PET-OMAD-S (machine-learned potential) gives Bi2 Br1 Lu1 O4 (space group P4/mmm, #123) a volume per atom of 16.9 Å³ per atom. Measurements on it find a volume of 16.82 Å³/atom (diffraction).
DFT (PBEsol) gives Hf1 N4 Ta1 Zr2 (space group P-6m2, #187) a bulk resistivity at room temperature of 26.4 μΩ-cm.